{"compound": "WMoN2", "space_group": "P3m1", "method": "PBEsol", "remark": "doubtful", "phonon-limited in-plane resistivity ρ_ab at room temperature [uOhm cm]": 65.26, "c-axis resistivity due to electron-phonon scattering at room temperature [uOhm cm]": 44.31, "λ_e-ph": 1.299, "electron MFP at room temperature [nm]": 1.757}
{"compound": "hcp cadmium metal", "space_group": "P63/mmc", "system": "at 1 gigapascals", "lab value": "Cd (hcp, P63/mmc) at ambient pressure: a = 2.979, c = 5.617 Å (298 K), density 8.64 g/cm³ (293 K)", "method": "r2SCAN", "lattice parameter a [angstrom]": 2.952, "c lattice constant [angstrom]": 5.724, "ρ_calc [g/cm3]": 8.644, "mean NN distance [angstrom]": 2.952, "minimum first-shell coordination distance d_min of Cd [angstrom]": 2.952, "longest Cd–neighbour distance in the first coordination sphere [angstrom]": 3.331}
{"compound": "V2 W1", "space_group": "Fd-3m", "method": "r2SCAN", "average volume per atom [Å³/atom]": 14.1}
{"compound": "Cd1 Hg1 Se1 Te1", "space_group": "R3m", "method": "PET-OMAD-S (machine-learned potential)", "Voigt–Reuss–Hill shear modulus [GPa]": 12.02, "Young's modulus (Voigt–Reuss–Hill average) [GPa]": 33.12, "single-crystal elastic constant C11 [GPa]": 68.02, "single-crystal elastic constant C12 [GPa]": 37.50, "single-crystal elastic constant C13 [GPa]": 31.10, "single-crystal elastic constant C33 [GPa]": 69.74}
{"compound": "As2 O6 Pb1", "space_group": "P-31m", "method": "HSE06@PBE", "calculated E_g [eV]": 3.39}
{"compound": "C15 SrIr2", "method": "r2SCAN", "near-Fermi-level density of states (DOS, window half-width ≈ 0.2 eV) [states/eV per atom]": 0.948, "direction-averaged ω_p [eV]": 3.454, "orientation-averaged ρλ product [10⁻¹⁶ Ω m²]": 13.22}
{"compound": "half-Heusler ZrCoSb", "lab value": "thermal conductivity 15.13 W/(m K) (polycrystal, 300 K, less the electrons' part, laser flash)", "method": "PET-OMat-S (machine-learned potential)", "average lattice thermal conductivity at room temperature [W/m·K]": 20.82, "Tr(κ_L)/3 at room temperature with zero isotopic mass variance [W/m·K]": 22.02}
{"compound": "Ge1 Si3", "space_group": "P3m1", "system": "(0001) biaxial strain, ε = -0.8%", "method": "HSE06", "calculated E_g [eV]": 1.10}
{"compound": "Ba1 Li3", "space_group": "Fm-3m", "method": "PBEsol", "remark": "doubtful: the cell and its end members may not have kept one structure", "mixing energy relative to Ba and Li in the Im-3m structure [meV per atom]": 119.2}
{"compound": "LaRu2P2", "space_group": "I4/mmm", "lab value": "resistivity 110 μΩ cm (in the basal plane, 300 K, as recorded in the Material Properties Open Database)", "method": "PBEsol", "resistivity ρ at 300 K [uOhm cm]": 36.3}
{"compound": "Ge1 Hf2 Ni2 Sn1", "space_group": "P-4m2", "method": "LAK", "remark": "doubtful: it includes the strain energy of another functional's geometry", "energy of mixing ΔE_mix (reference states: HfNiSn and HfNiGe, both in space group F-43m) [meV per atom]": 31.23}
{"compound": "B2 ruthenium aluminide", "lab value": "volume 13.39 Å³/atom (diffraction)", "method": "r2SCAN", "average volume per atom [Å³/atom]": 13.3}
{"compound": "Cl4 Cs3 K1", "space_group": "Pm-3m", "method": "PET-OMAD-S (machine-learned potential)", "polycrystalline transverse sound velocity [km/s]": 1.494, "elastic Debye temperature θ_D [K]": 146.2}
{"compound": "magnesium selenide (MgSe)", "space_group": "Cmc21", "lab value": "MgSe (zincblende, F-43m): band gap 4.0 eV", "method": "PBEsol", "calculated E_g [eV]": 2.52}
{"compound": "Mg1 O2 Zn1", "space_group": "P4/mmm", "method": "MS2", "average volume per atom [Å³/atom]": 9.5}
{"compound": "D022 niobium trialuminide", "space_group": "I4/mmm", "method": "r2SCAN", "near-Fermi-level density of states (DOS, window half-width ≈ 0.2 eV) [states/eV per atom]": 0.114, "direction-averaged ω_p [eV]": 1.623, "basal-plane Drude plasma energy ħω_p [eV]": 1.606, "Drude ħω_p (c-axis component) [eV]": 1.658, "orientation-averaged ρλ product [10⁻¹⁶ Ω m²]": 78.30, "ρλ perpendicular to the c-axis [10⁻¹⁶ Ω m²]": 82.23}